Calculated properties

PBE+D3 run on orthorhombic KAgAlF5 (Pmmm, No. 47) (remark: doubtful) finished: hole effective mass (harmonic mean over directions) = 5.211 m_e
Stillinger-Weber (force field) run on Mo2SSe3, sheet (remark: without LO-TO splitting) finished: highest Γ-point phonon frequency = 468 cm^-1
GFN1-xTB (tight binding) run on karrooite (MgTi2O5) finished: V/N = 9.9 A^3/atom [observed: volume = 11.37 Å³/atom (diffraction)]
DFT-PBEsol run on monoclinic TaNbC2 (C2/c, No. 15) finished: formation energy from the elements = -0.66 eV/atom